Computed values

crystal; space group; system; method; formation enthalpy [eV per atom]; experimental value
Hg3Te2Se; Cc, No. 9; -; r2SCAN+rVV10; -0.18; -
Sb2O2(SO3); Aem2; -; r2SCAN+rVV10; -1.32; -
PtAl35N36; P3m1, No. 156; -; r²SCAN; -1.52; -
Heusler Co2NbAl; -; -; r2SCAN+rVV10; -0.45; -
ScTi2N2; C2/m; -; r²SCAN; -1.66; -
Li2Ba5W3O15; P6_3mc, No. 186; -; r2SCAN+rVV10; -2.92; -
t-BaSnF4; -; -; r2SCAN+rVV10; -3.39; -
Cs2HgGeTe4; I-42m, No. 121; -; vdW-DF3-opt2; -0.54; -
KGe3As3; Pnma, No. 62; -; r²SCAN; -0.26; -
Te3SeO8; P-1, No. 2; -; r2SCAN+rVV10; -1.04; -
Mo16FeNi31; Fmm2, No. 42; -; GGA-PBEsol; -0.10; -
PtIn; P6/mmm; no spin; r²SCAN; -0.61; -
Mg7Cd8ZnTe8Se8; P1; -; HSEsol; -0.88; -
Sr2AlWO6; Fm-3m; -; r²SCAN; -3.00; -
Sr7Pb3N2; Cmmm, No. 65; -; r²SCAN; -0.79; -
Heusler Co2MnSi; Fm-3m, No. 225; -; r²SCAN; -0.49; formation enthalpy = -169 kJ/mol (at 298 K, by direct synthesis calorimetry)
BaW2O6; C2/m, No. 12; -; r2SCAN+U; -2.47; -
BaTe2O6; Cmcm, No. 63; -; GGA-PBEsol; -1.60; -
Sc4SnN3; P6_3/mmc, No. 194; -; r²SCAN; -1.80; -
Hf3Zr6N; Cmc2_1, No. 36; -; r²SCAN; -0.41; -
MoS7F48; Im-3m, No. 229; -; rev-vdW-DF2; -1.88; -
Hf3SiO8; I-42m; -; r²SCAN; -3.57; -
BaRh2P2; I4/mmm, No. 139; -; r²SCAN; -1.10; -
InAlSb2; I-42d, No. 122; -; r²SCAN; -0.26; -